DFT results

CsTl3Zn2B4O10 (P-1) | r²SCAN | mean atomic volume 16.0 Å^3/atom
PbGd8O13 (R-3m) | r²SCAN | largest {hkl} Wulff area fraction 86 % | elongation of the Wulff shape 1
CaSn3F12 (P-1) | r²SCAN | total magnetic moment per atom 0.00 μB per atom
Co18Ni14IrCu7 (R3m) | r²SCAN (remark: the magnetic order is undecided) | total magnetic moment per atom 1.07 μB per atom
AgScZr2Te6(0001) (P-31m) | the study of adsorption in HSE06 (starting from r2SCAN's structures) | HSE06 adsorption energy of CO -0.57 eV
Mg16NiTi15O48 (R3) | r²SCAN | mean atomic volume 10.1 Å^3/atom
BaLaPd4Ge2Si2(103) (P4/mmm) | r²SCAN | E_vac − E_F 3.45 eV
NbCoP(210) (Pnma) | r²SCAN | E_vac − E_F 4.36 eV
NbAu7 (Fm-3m) | r²SCAN | modulus of rigidity 21 GPa | E 61 GPa
La8Ti7IrNb7MoO48 (P1) | r2SCANh | calculated VBM–CBM gap 1.67 eV
Nb4VS4(120) (I4/m) | r²SCAN (remark: perhaps lowered by a distortion) | surface formation energy 0.93 J/m2
Ba4SrH4(CN2)3 (P4/mbm) | r²SCAN | density ρ 4.10 g/cm^3 | energy relative to competing phases 19 meV/atom | crystal binding energy relative to isolated atoms 4.77 eV atom⁻¹
Na6Si2H5S4F (C2) | HSE06 | calculated VBM–CBM gap 4.82 eV
MgPt2Sn3 (P42/mcm) | r²SCAN | enthalpy of formation -0.58 eV atom⁻¹
Mg4TeSe3 (R-3m), start: r²SCAN | GW (G₀W₀@r2SCAN) | calculated VBM–CBM gap 1.80 eV
Li8Th3ZrTe12 (P2) | r²SCAN | mean atomic volume 29.1 Å^3/atom
CuNb2O6 (P21/c) | r2SCAN+U+rVV10 | calculated E_g (direct) 1.99 eV
NaAs (P21/c) | r2SCAN+rVV10 | enthalpy of formation -0.51 eV atom⁻¹; vs experiment: NaAs (P212121): formation enthalpy = -96.2 kJ/mol (single crystal, 298.15 K)
Cu3VO4 (I-42m) | HSE06 | calculated VBM–CBM gap 1.81 eV; vs experiment: optical gap = 1.17 eV (roughly, at an unstated temperature, by diffuse reflectance, on a powder)
Ag15CuGa8B8O32 (C2), (110) surface | r²SCAN | surface formation energy 0.92 J/m2
SrMnO4 (P21/c) | r²SCAN | bulk modulus B_0 61 GPa
NbNi3 (P21/m) | r²SCAN | modulus of rigidity 90 GPa | E 238 GPa
Na2MgPt3 (P63/mmc) | r²SCAN | total magnetic moment per atom 0.00 μB per atom
Hf2PbC MAX phase(0001) | r²SCAN | surface formation energy 1.46 J/m2